ZrN [P63/mmc]; GGA-PBE; volume: 13 Å³/atom; vs experiment: ZrN (Fm-3m): volume = 11.99 Å³/atom (diffraction)
Ti₂NbHfO₈ [Pmmm], -3.6% (001) biaxial strain; r²SCAN; longest distance from O to its first shell of neighbours: 2.057 Å; strain normal to the (001) plane: 1.612 %
WRu3 [Pm-3m]; GGA-PBE; volume: 14 Å³/atom
In2GaAlO6 [P-6m2], +1% biaxial strain in the (0001) plane; HSE06@PBE; computed band gap: 3.4 eV